Simulation summary

Crystal & Space group & Functional & Volume [Å3/atom] & experimental value \\
\hline
ThBi$_{2}$ & P4/nmm & PET-OMat-S (machine-learned potential) & 32.5 & volume = 31.27 Å³/atom (diffraction) \\
NiGe & Pmmn & DFT-PBE & 13.4 & NiGe (Pnma): volume = 13.40 Å³/atom (diffraction) \\
PtAu & R$\bar{3}$m & SevenNet-0 (machine-learned potential) & 16.8 & - \\
Cs$_{2}$NiO$_{2}$ & I4/mmm & PET-OMat-S (machine-learned potential) & 27.2 & - \\
Cu$_{2}$MnSn & Cmcm & MACE-MPA-0 (machine-learned potential) & 15.1 & Cu2MnSn (Fm-3m): volume = 14.72 Å³/atom (diffraction) \\
GaAl3PSb2As & Pm & PET-OMAD-S (machine-learned potential) & 25.0 & - \\
BaPbTi$_{2}$O$_{6}$ & Imm2 & SevenNet-l3i5 (machine-learned potential) & 13.3 & - \\
alpha-quartz SiO2 & P3221 & DFT-PBEsol & 12.8 & volume = 12.54 Å³/atom (diffraction) \\
3R-MoSSe & R3m & rVV10 & 19.8 & - \\
Mo & Im-3m & DFT (LDA) & 15.1 & volume = 15.57 Å³/atom (diffraction) \\
HfTi3O8 & Immm & MACE-MPA-0 (machine-learned potential) & 11.2 & - \\
Y$_{3}$InAlN$_{5}$ & Imm2 & SevenNet-l3i5 (machine-learned potential) & 13.4 & - \\
W$_{2}$MoGe$_{2}$Si$_{4}$ & Fmm2 & DFT-PBEsol & 13.9 & - \\
Ni$_{2}$HfTiO$_{6}$ & R3 & DFT-PBE & 10.9 & - \\
RuRh & P$\bar{6}$m2 & DFT-PBEsol & 13.5 & - \\
Ti$_{2}$CSi & Pmc2$_{1}$ & PET-OMat-S (machine-learned potential) & 12.0 & - \\
KNaTa$_{2}$O$_{6}$ & R3 & DFT-r2SCAN & 14.0 & - \\
ordered HgSe$_{0.125}$S$_{0.125}$Te$_{0.75}$ & Amm2 & DFT-PBEsol & 32.6 & - \\
LiAg & P4/mmm & revPBE & 16.6 & LiAg (Pm-3m): volume = 15.90 Å³/atom (diffraction) \\
Sc6AlIn3N10 & Amm2 & DFT-r2SCAN & 11.6 & - \\
HfNiSi4 & C2/m & DFT-PBEsol & 15.2 & - \\
white tin (Sn) & - & PET-OMAD-S (machine-learned potential) & 26.8 & volume = 27.06 Å³/atom (298 K, diffraction) \\
fcc Ir & Fm-3m & DFT-PBE & 14.5 & volume = 14.15 Å³/atom (diffraction) \\
D022 VNi$_{3}$ & - & MEAM (force field) & 12.0 & volume = 11.14 Å³/atom (diffraction) \\